r2SCAN+rVV10 predicts that Bi₃NaO₈ (Cmmm) has a mass per unit volume of 7.95 g/cc, a ΔE vs. competing phases of 105 meV per atom, a cohesive energy Ec of 3.67 eV atom⁻¹ and a total density of states (TDOS) at EF of 0.03 per eV per atom. r²SCAN predicts that theta-Al₂O₃ (C2/m) has an average volume per atom of 9.4 Å3/atom. Experimentally, it has a volume of 9.37 Å³/atom (diffraction). r²SCAN gives Ti₃MgCN₃ (Pm3̄m) a calculated band-gap energy of 0.00 eV. r²SCAN gives V₃CrO₉ (P6₃/mmc) a ΔHf of -2.48 eV atom⁻¹. r2SCAN+rVV10 gives the (101̄3) surface plane of SnAu₃ (P6₃/mmc) a surface energy γ of 0.84 J/m2. r2SCAN+rVV10 predicts that HgGe₂₀Sb₃I₃ (Pm3̄n) has an average volume per atom of 23.6 Å3/atom. r²SCAN gives Au₂Ca₃Ba₃Si (P6̄2m) an average volume per atom of 33.5 Å3/atom. rev-vdW-DF2 gives the (0001) surface plane of MgTe₂ (P3̄m1) a work function of 5.17 eV. r2SCAN+rVV10 gives ZnNaN (I4/mmm) an average volume per atom of 16.8 Å3/atom. r²SCAN predicts that Nb₂Sr₂SiO₇ (P2₁) has a mass per unit volume of 5.12 g/cc and a cohesive energy Ec of 6.44 eV atom⁻¹. r²SCAN predicts that the (112̄0) surface plane of Ba₄Zr₃O₁₂Te (R3m) has a surface energy γ of 1.41 J/m2. r²SCAN gives the (100) surface plane of Sr₄GeP₄ (P4̄3n) (remark: may be polar) a surface energy γ of 0.60 J/m2. r²SCAN gives a neutral Va_Zn center in SnZnAg₂S₄ (I4̄2m) a change in total supercell magnetisation on introducing a vacancy of 0.00 μ_B. r²SCAN predicts that ThLa₂₂SrOTe₄₇ (P1) has a mass per unit volume of 6.63 g/cc, a ΔE vs. competing phases of 47 meV per atom and a cohesive energy Ec of 4.45 eV atom⁻¹. RPBE gives CuAsTe (Pnma) (compare: mixture) a V_RPBE of 26.46 Å3/atom and a RPBE formation energy of -0.026 eV atom⁻¹. r²SCAN gives S₆O₁₇ (P1) a mass per unit volume of 2.33 g/cc, a ΔE vs. competing phases of 27 meV per atom and a cohesive energy Ec of 3.95 eV atom⁻¹. HSE predicts that AcTa3O9 (Pnma) has a calculated band-gap energy of 4.27 eV. r²SCAN gives WRePt2 (Pmm2) a G-modulus of 151 GPa and a Young modulus of 394 GPa. r²SCAN predicts that the (0001) surface of K3Pd8Hg (R3m) (another cut) has a surface energy γ of 0.72 J/m2. r2SCAN+rVV10 predicts that the (001) surface of KW3Si6 (C2/m) has a work function of 2.48 eV. r2SCAN+rVV10 predicts that Sr₃Cl₂F₄ (I4/mmm) has a bulk modulus B of 63 GPa. r2SCAN+U+rVV10 gives NaNi3O6 (C2/m) (remark: the magnetic order is undecided) a highest magnetic moment on any atom of 0.92 μ_B, a μ_0M_s of 0.10 T and an energy of the lowest non-ferromagnetic order relative to the ferromagnetic state of 0.0 meV per magnetic atom. r²SCAN gives BeSiO₃ (Cc) an average volume per atom of 10.5 Å3/atom. GGA-PBEsol predicts that AlPd₂Li₂ (I4/mmm) has a ΔHf of -0.62 eV atom⁻¹. r2SCAN+rVV10 gives LaCsSi₂Te₂O₁₂ (P3̄) a bulk modulus B of 95 GPa. r²SCAN gives AlK₃O₃ (C2/m) a ΔHf of -2.17 eV atom⁻¹. GGA-PBEsol predicts that the (213) surface of Ni2CuSi (I4/mmm) (no spin) has a work function of 4.78 eV. r²SCAN predicts that Ti₈O₁₅ (C2/m) has a G-modulus of 72 GPa and a Young modulus of 191 GPa. r²SCAN predicts that MnFeNi4Rh2 (P4/mmm) has a ΔHf of -0.15 eV atom⁻¹. HSE predicts that NbSn₄O₆ (P2₁2₁2) has a calculated direct gap Eg^dir of 1.90 eV. r2SCAN+rVV10 gives Al₆Cd₄Te₁₃ (I4̄3m) a calculated band-gap energy of 0.87 eV. r2SCAN+U ΔSCF, scaled to measurement gives Lu₂Sr₃Si₃O₁₂ (Ia3̄d) (site: Sr) an estimated lowest 4f→5d absorption energy of Ce³⁺ of 2.55 eV.